DFT results

| Compound | Symmetry | Case | Theory | Remark | Result | measured |
|---|---|---|---|---|---|---|
| Y-Ag compound YAg | Pm-3m, #221 | - | WC | - | elastic modulus C44 42.45 GPa; ν_VRH 0.325; aggregate compressional wave velocity VP 4.180 km/s; polycrystalline transverse sound velocity 2.131 km/s; θD from elastic constants 250.6 K | C44 37.2 GPa (300 K, experiment quoted from Morris et al. 2004) |
| Ga8Se5S3 | P3m1, #156 | under biaxial strain of +1% in the (0001) plane | SevenNet-0+D3(BJ) (machine-learned potential) | - | mean atomic volume 24.0 Å^3/atom | - |
| Ti-Mo compound TiMo4 | R-3m, #166 | external pressure of 6 GPa | DFT-r2SCAN | - | density of electronic states g(E) within roughly 0.2 eV on either side of the Fermi level 0.786 states/eV per atom | - |
| Al3In2P2As3 | R3m, #160 | - | r²SCAN+D4 | - | harmonic mean of the directional hole effective masses 0.275 m0 | - |
| AsTaO4 | Pnna, #52 | - | DFT-PBE | doubtful | conduction-band effective mass 0.89 m0 | - |
| W2Cu | Fm-3m | - | EAM (force field) | - | lowest ω_opt(Γ) (< 0 if imaginary) 152.6 cm-1 | - |
| beta-silicon nitride | - | +1.5% shear deformation between [1-100] and [11-20] | DFT-PBE | - | average nearest-neighbor distance 1.744 Å; minimum first-shell coordination distance d_min of N 1.740 Å; longest N bond length in the first coordination shell 1.751 Å | - |
| La-Cu-Sn compound LaCu2Sn2 | P4/nmm, #129 | uniaxial strain ε = +3% along [001] | DFT-r2SCAN | doubtful: the k-mesh, or the interpolation on it, may be too coarse | density of electronic states g(E) within roughly 0.2 eV on either side of the Fermi level 0.333 states/eV per atom | - |